Simulation summary

crystal & symmetry & system & method & remark & result & expt. \\
\hline
NiFe$_2$Mn$_2$ & No. 107 & +1% [001] uniaxial strain, lateral dimensions fixed & r²SCAN+rVV10 & - & near-Fermi-level density of states (DOS, window half-width ≈ 0.2 eV) 0.570 states/eV per atom; spin polarisation of the electronic states near the Fermi level -47.79 %; maximum local spin moment 3.767 μ_B & - \\
TiZnGe & P-6m2 & - & PBEsol+DMFT & - & computed band-gap energy 0.00 eV & - \\
ZnCu$_2$SiS$_4$ & No. 31 & (001) biaxial strain, ε = -1.5% & PBEsol & without LO-TO splitting & highest optical phonon frequency at Γ 524 cm^-1 & - \\
Ca$_3$NF$_3$ & No. 221 & - & PET-OMAD-S (machine-learned potential) & without LO-TO splitting & highest optical phonon frequency at Γ 398 cm^-1 & - \\
BaMn2Sn2 & I4/mmm & +1.5% shear strain between [100] and [001] & r2SCAN & - & near-Fermi-level density of states (DOS, window half-width ≈ 0.2 eV) 0.218 states/eV per atom; maximum local spin moment 4.257 μ_B; strain-induced change in total energy 0.516 meV atom⁻¹; shear stress component 0.424 GPa & - \\
Zr8Fe3Ni & P422 & - & PBEsol & - & formation enthalpy -0.21 eV atom⁻¹ & - \\
BiRuTa & No. 216 & - & TASK & - & computed smallest valence-to-conduction band gap at the same k-point 1.392 eV & - \\
In3AlP4 & R3m & +0.75% shear strain between [11-20] and [0001] & MACE-MPA-0 (machine-learned potential) & - & strain-induced change in total energy 0.119 meV atom⁻¹; shear stress component 0.203 GPa & - \\
GdCuO2 & R-3m & - & HSE06 & - & net magnetization 1.75 μ_B/atom & - \\
Pb4Mg2S3Se3 & C2/m & - & r2SCAN & - & avg. NN distance at the Mg site (6 neighbors) 2.794 angstrom & - \\
2H-NbS$_2$ & No. 194 & - & GFN1-xTB (tight binding) & doubtful: it relaxed to a cell whose proportions differ from the given one's by over 8% & near-Fermi-level density of states (DOS, window half-width ≈ 0.2 eV) 1.397 states/eV per atom & - \\
BaHfN2 & #122 & in the BaTiN2 lattice & RS-DDH & - & computed band-gap energy 3.40 eV & unstrained BaHfN2 (P4/nmm): band gap 2.17 eV (polycrystal, optical absorption edge) \\
CSi$_4$ & No. 74 & - & LDA & - & computed band-gap energy 0.00 eV & Si0.8C0.2 (alloy, amorphous): band gap 2.0 eV (film, plasma-deposited from SiH4 and C2H4) \\
HfSnO4 & Pnc2 & - & MACE-MPA-0 (machine-learned potential) & - & mean atomic volume 12.4 Å³ per atom & - \\
PdK$_2$S$_2$ & No. 36 & - & HSE06 & - & computed band-gap energy 2.30 eV & - \\
AlGa$_4$TlP$_6$ & No. 156 & - & PBEsol & - & elastic constant C$_{13}$ 40.33 GPa; elastic constant C$_{33}$ 162.2 GPa; elastic constant C$_{44}$ 39.43 GPa; ν$_H$ 0.259; v$_L$ (polycrystal) 5.537 km/s; v$_t$ (polycrystal) 3.156 km/s & - \\